DFT results

At the SevenNet-0 (machine-learned potential) level, HfRhGe (P-62m) (-2% biaxial strain in the (0001) plane) shows a mean atomic volume of 16.5 A^3/atom. According to PBEsol, Ti2HgN2 (P4mm) (at 10 GPa) has a mean atomic volume of 14.6 A^3/atom. According to LDA, hcp cobalt has a mean atomic volume of 10.0 A^3/atom. In experiments on it, the volume is 11.08 Å³/atom (diffraction). According to PBEsol, monoclinic GaAlO3 (C2/m) (+1.5% biaxial strain in the (001) plane) has a mean atomic volume of 10.3 A^3/atom. At the revTPSS level, TiSiGe (C2/m) (-1.2% biaxial strain in the (001) plane) (remark: doubtful: the result may have an error that comes from the set-up or the analysis) shows a mean atomic volume of 14.2 A^3/atom. According to r2SCAN+rVV10, NbSe2 (niobium diselenide) (R-3m) has a mean atomic volume of 22.6 A^3/atom. Experimentally, NbSe2 (P-6m2) has a volume of 22.24 Å³/atom (diffraction). According to PBE, Zr2CSi (Pmmn) has a mean atomic volume of 16.2 A^3/atom. At the MACE-MPA-0 (machine-learned potential) level, Pb2NbSnO6 (Pmm2) shows a mean atomic volume of 16.1 A^3/atom. According to PET-OMAD-S (machine-learned potential), NiIrCu (I4mm) (at 3 GPa) has a mean atomic volume of 11.9 A^3/atom. At the LDA level, Li2PbHfSe4 (Pmm2) (at 1 GPa) shows a mean atomic volume of 21.8 A^3/atom. At the PBEsol level, rock-salt lead telluride (Fm-3m) shows a mean atomic volume of 33.4 A^3/atom. In experiments on it, the volume is 33.73 Å³/atom (diffraction). At the PBEsol level, full-Heusler LiIrGa2 shows a mean atomic volume of 13.7 A^3/atom. In the lab, LiIrGa2 (Fm-3m) shows a volume of 13.53 Å³/atom (diffraction). According to PBE+U, CsMnInF6 (Imma) has a mean atomic volume of 19.2 A^3/atom. At the MACE-MPA-0 (machine-learned potential) level, TaNiAl2 (I-4m2) shows a mean atomic volume of 14.8 A^3/atom. According to r²SCAN, orthorhombic lanthanum dititanate (Cmc21) has a mean atomic volume of 12.7 A^3/atom. In experiments on La2Ti2O7 (P21), the volume is 12.65 Å³/atom (diffraction). According to GFN1-xTB (tight binding), Al4P3As (Amm2) (-1% biaxial strain in the (001) plane) has a mean atomic volume of 21.2 A^3/atom. At the PBE+D3(BJ) level, SnMoS4 (P-6m2) (at 1.5 GPa) shows a mean atomic volume of 18.8 A^3/atom. According to MACE-MPA-0 (machine-learned potential), defect chalcopyrite HgAl2Te4 (at 4 GPa) has a mean atomic volume of 30.6 A^3/atom. According to r²SCAN, Ru3RhCo2Al6 (Cmmm) (+1.6% biaxial strain in the (001) plane) has a mean atomic volume of 12.9 A^3/atom. According to PET-MAD-S 1.6 (machine-learned potential), Li3SiC2 (Imm2) has a mean atomic volume of 15.1 A^3/atom. At the revPBE level, SnSi2Ge3 (Cm) (Imm2 order) shows a mean atomic volume of 24.7 A^3/atom. At the r²SCAN level, In (indium) (I-43d) (-1% biaxial strain in the (001) plane) shows a mean atomic volume of 26.3 A^3/atom. In the lab, unstrained In (I4/mmm) shows a volume of 26.14 Å³/atom (diffraction). According to GFN1-xTB (tight binding), InGaN2 (P3m1) (-1.5% biaxial strain in the (11-20) plane) has a mean atomic volume of 14.7 A^3/atom. At the SevenNet-0 (machine-learned potential) level, InCu3O2 (Cmce) shows a mean atomic volume of 14.9 A^3/atom. At the SevenNet-l3i5+D3(BJ) (machine-learned potential) level, stannite Cu2CdSnS4 (I-42m) shows a mean atomic volume of 20.9 A^3/atom. According to PBEsol, Pb3Si2C3 (Pm) has a mean atomic volume of 20.9 A^3/atom. At the PET-OMat-S (machine-learned potential) level, Co7GeSi (P3m1) (at 9 GPa) shows a mean atomic volume of 10.7 A^3/atom. According to PBEsol, NaTlO (P63mc) (-0.5% biaxial strain in the (0001) plane) has a mean atomic volume of 19.6 A^3/atom. According to PBEsol, rock-salt MgSe (Fm-3m) (+2.4% biaxial strain in the (111) plane) has a mean atomic volume of 20.9 A^3/atom. At the PET-OMAD-S (machine-learned potential) level, In2AsP (P-4m2) (+2% uniaxial strain along [001]) shows a mean atomic volume of 26.9 A^3/atom. According to PBEsol, HfMoN2 (P-3m1) has a mean atomic volume of 10.7 A^3/atom. According to PBE, SnSi2O6 (C222) has a mean atomic volume of 16.7 A^3/atom.